HSE06 run on NaAg2ScCl6 (R3) finished: calculated band gap = 4.53 eV
r2SCAN run on BaBiAs (P21/m), at the lattice parameters of BaSbAs finished: mean distance to the nearest neighbour = 2.995 Å, mean distance from the Bi site to its 2 nearest neighbours = 3.042 Å
PET-OMAD-S (machine-learned potential) run on AgPO3 (silver metaphosphate) (C2/m) (remark: doubtful: the cell is unstable against strain in DFT) finished: bulk modulus = 132 GPa
LDA (VWN) run on Mg4TaO5 (I4/m) finished: density of states within about 0.2 eV of the Fermi level = 0.510 states/eV per atom
r2SCAN+D3(BJ) run on SrZnO2 (strontium zinc oxide) (R-3m), pressure: 6 GPa finished: calculated smallest direct gap = 3.656 eV; vs expt.: SrZnO2 (Pnma): band gap = 3.95 eV (nanostructure, optical absorption edge)
TM run on Ir2Si (Fm-3m) finished: energy of formation = -0.46 eV/atom
DD-RSH-CAM+SOC run on LuMoO4Br (P-1), uniaxial strain ∥ [001]: +1.6%, transverse dimensions constant finished: calculated band gap = 4.38 eV
PET-OMat-S (machine-learned potential) run on ordered Cd0.25Hg0.5Zn0.25S0.25Te0.75 (Amm2) finished: bulk modulus = 38 GPa
PET-MAD-S 1.6 (machine-learned potential) run on TaGeP (P4/nmm) finished: shear modulus (Hill average) = 86.07 GPa, Young's modulus (Hill average) = 216.3 GPa, elastic constant C11 = 249.2 GPa, elastic constant C12 = 121.5 GPa, elastic constant C13 = 55.96 GPa, elastic constant C33 = 369.6 GPa
rev-vdW-DF2 run on Ba4MgTe5 (R-3m) (remark: doubtful: it includes the strain energy of another functional's geometry) finished: energy of formation = -1.60 eV/atom
MACE-MPA-0 (machine-learned potential) run on Re6AlGe (Pm-3) finished: volume = 14.4 Å³/atom
PET-OMat-S (machine-learned potential) run on Zr2AuAs4 (P-4m2) (remark: without LO-TO splitting) finished: top optical phonon = 219 cm-1
r2SCAN run on MgSnN2 (magnesium tin nitride) (I-42d), +1% [100] uniaxial strain finished: lattice constant c = 9.530 Å, density = 5.081 g/cm³, mean distance to the nearest neighbour = 2.081 Å, shortest distance from N to its first shell of neighbours = 2.077 Å, longest distance from N to its first shell of neighbours = 2.096 Å, mean transverse strain = -0.371 %
PBEsol run on SrBeAsH (P3m1) finished: elastic constant C13 = 28.87 GPa, elastic constant C33 = 96.86 GPa, elastic constant C44 = 54.96 GPa, Poisson's ratio (Hill average) = 0.177, longitudinal speed of sound in a polycrystal = 5.419 km/s, transverse speed of sound in a polycrystal = 3.396 km/s
PBEsol run on VSe (vanadium monoselenide) (P-6m2) finished: phonon-limited resistivity at 300 K = 18.5 μΩ cm
r2SCAN run on V2Cu2C (R-3m), at the lattice parameters of V2Pd2C finished: resistivity times mean free path, ρλ (along c) = 12.77 10⁻¹⁶ Ω m²
optB86b-vdW run on Ti4Te3Se (C2), on the lattice of Hf4Te3Se finished: calculated band gap = 0.00 eV
PET-OMAD-S (machine-learned potential) run on CaZrTiPt2 (I-4m2) finished: bulk modulus = 114 GPa
EAM (force field) run on Ta4AlW5 (P4/mmm) finished: volume = 16.8 Å³/atom
HSE06 run on InAl2P3 (I-4m2), pressure: 2 GPa finished: calculated band gap = 2.22 eV
r2SCANh run on TlBiS2 (R-3m) finished: calculated band gap = 1.12 eV; vs expt.: band gap = 0.4 eV
MACE-MPA-0 (machine-learned potential) run on GeSn2C3 (P3m1) finished: bulk modulus = 158 GPa
HSE06 run on TiTaNbIr (F-43m), (001) plane strained biaxially by -0.5% finished: lowest optical phonon at the zone centre (negative if imaginary) = 154.0 cm⁻¹
r2SCAN run on AcScF6 (R-3m), pressure: 8 GPa (remark: without LO-TO splitting) finished: top optical phonon = 610 cm-1
r2SCAN run on RhSn2 (Fm-3m), -2% biaxial strain in the (001) plane finished: density = 8.997 g/cm³, mean distance to the nearest neighbour = 2.733 Å, shortest distance from Sn to its first shell of neighbours = 2.733 Å, longest distance from Sn to its first shell of neighbours = 2.733 Å, strain normal to the (001) plane = 2.356 %; vs expt.: unstrained RhSn2 (CoGe2 type): density = 9.39 g/cm³ (low-temperature form)
r2SCAN run on ordered Sc0.6In0.2Al0.2N (Imm2) finished: hole mass (harmonic mean over directions) = 0.479 m_e
HSE06 run on TlCu3SeS (C2/m) finished: hole mass (harmonic mean over directions) = 0.559 m_e
SOGGA11 run on ordered HgTe0.5S0.5 (P-4m2) finished: volume = 33.6 Å³/atom
M08-HX run on Ga2AlP3 (I-4m2), pressure: 1.5 GPa finished: calculated smallest direct gap = 4.522 eV
rVV10 run on InGaBi2S2 (Cm), +1.12% shear strain between [001] and [010] (remark: without LO-TO splitting) finished: top optical phonon = 260 cm-1
rev-vdW-DF2 run on Cs3Ag2Cl2Br3 (I4/mmm), uniaxial strain ∥ [110]: +2%, transverse dimensions constant finished: calculated smallest direct gap = 2.369 eV
SevenNet-l3i5 (machine-learned potential) run on G-phase MnAl12 finished: volume = 16.1 Å³/atom